Formula	Space group	Case	Theory	Remark	Result	measured
InGeSbSe4	R3m	-	rVV10	-	volume 27 Å³ per atom	-
In5P2As3	Cm	-	PBEsol	without LO-TO splitting	highest zone-center phonon frequency 314 cm⁻¹	-
Ti4ZnInO2	P-6m2, #187	-	HSE06	-	density of states within about 0.2 eV of the Fermi level 0.448 states/eV per atom	-
Sc2Ti2BiSb	I4mm, #107	-	HSE06	-	lowest optical phonon at the zone centre (negative if imaginary) 81.98 cm⁻¹	-
ScAgGa	P-6m2, #187	-0.75% uniaxial strain along [1-100]	HISS	-	density of states within about 0.2 eV of the Fermi level 0.372 states/eV per atom; mean Fermi velocity 6.749 10⁵ m/s; energy relative to the unstrained cell 0.487 meV/atom; uniaxial stress, positive in tension -1.333 GPa	-
LaTi2Zn	P4/mmm, #123	-	PBEsol	-	bulk modulus 71 GPa	-
MgLuNO	P4/mmm, #123	-	PBEsol	-	bulk modulus 167 GPa	-
CrB-type nickel monoboride	-	-1.5% uniaxial strain along [010]	HSE06	-	density of states within about 0.2 eV of the Fermi level 0.187 states/eV per atom; mean Fermi velocity 6.542 10⁵ m/s; energy relative to the unstrained cell 2.070 meV/atom; uniaxial stress, positive in tension -5.601 GPa	-
luzonite-type InGa3P4	P-43m	-	HSE06	-	calculated band gap 2.1 eV	-
TiAl2	Cmmm, #65	+2.25% shear strain between [100] and [001]	MACE-MPA-0 (machine-learned potential)	without LO-TO splitting	highest zone-center phonon frequency 345 cm⁻¹	-
NbSi2 (niobium disilicide)	Cmcm, #63	+1.2% biaxial strain in the (001) plane	MACE-MPA-0 (machine-learned potential)	-	lowest optical phonon at the zone centre (negative if imaginary) 67.12 cm⁻¹	-
Hf2WPd	P4/mmm, #123	+3% uniaxial strain along [110]	PBEsol	without LO-TO splitting	highest zone-center phonon frequency 169 cm⁻¹	-
TeSe3O8	Ama2	-	HSE06+D3(BJ)	-	volume 15 Å³ per atom	-
HfTiVN3	P3m1, #156	+1.6% biaxial strain in the (0001) plane	r2SCAN	-	lowest optical phonon at the zone centre (negative if imaginary) 129.4 cm⁻¹	-
Ag2MgHgF6	R-3, #148	-	r2SCAN	-	formation energy -2.1 eV per atom	-
HgI2Br	P1, #1	-	HSEsol	-	calculated band gap 2.8 eV	-
YBr2Cl	P1, #1	on the lattice of ScBr2Cl	r2SCAN+D3(BJ)	without LO-TO splitting	highest zone-center phonon frequency 288 cm⁻¹	-
ScNbIn	I4mm, #107	-	HSE06	-	density of states within about 0.2 eV of the Fermi level 0.525 states/eV per atom; mean Fermi velocity 3.799 10⁵ m/s	-
KLaCs2I6	R3, #146	on the lattice of KLaTl2I6	GW (G0W0@r2SCAN)	-	calculated smallest direct gap 5.984 eV	-
PbSn4O9	C2, #5	-	PBEsol	-	formation energy -1.5 eV per atom	-
SnGe4S2Se3	R3m, #160	-	PET-OMat-S (machine-learned potential)	-	lowest optical phonon at the zone centre (negative if imaginary) 36.28 cm⁻¹	-
Cr3Si-type Ti3Pt	-	-	EAM (force field)	without LO-TO splitting	highest zone-center phonon frequency 419 cm⁻¹	-
HfSiO4	I41/amd	-1.5% biaxial strain in the (001) plane	r2SCAN	-	volume 11 Å³ per atom	unstrained HfSiO4 (I41/amd): volume 10.73 Å³/atom (diffraction)
AlB2N3	P3m1, #156	at 4.5 GPa	r2SCAN0	-	calculated smallest direct gap 6.891 eV	-
In2Al3P4Sb	R3m, #160	-	PET-OMat-S (machine-learned potential)	without LO-TO splitting	highest zone-center phonon frequency 425 cm⁻¹	-
SnSi7	Cm, #8	-	TASK	-	calculated band gap 0.7 eV	-
BaSrZr2O6	I-42m, #121	-	rigid-ion Morse (force field)	-	shear modulus (Hill average) 97.79 GPa; Young's modulus (Hill average) 243.2 GPa; highest zone-centre vibration of the computed cell 943.1 cm⁻¹; Poisson's ratio (Hill average) 0.244; longitudinal speed of sound in a polycrystal 7.081 km/s; transverse speed of sound in a polycrystal 4.121 km/s	-
InGaP2	P3m1, #156	-	r2SCAN	without LO-TO splitting	highest zone-center phonon frequency 359 cm⁻¹	InGaP2 (alloy, F-43m): highest zone-centre phonon 372 cm⁻¹ (infrared transmission)
Ba3Ag2Cd2As4	P-3m1, #164	-	MACE-MPA-0 (machine-learned potential)	-	bulk modulus 45 GPa	-
In5P4Sb	Imm2, #44	-3.6% biaxial strain in the (100) plane	OFR2	-	calculated smallest direct gap 0.490 eV	-
Fe4Ir	I4/m, #87	-	HISS	-	calculated band gap 0.0 eV	-
NbPt3	Pm-3m, #221	-	PBEsol	-	volume 15 Å³ per atom	NbPt3 (P21/m): volume 15.35 Å³/atom (diffraction)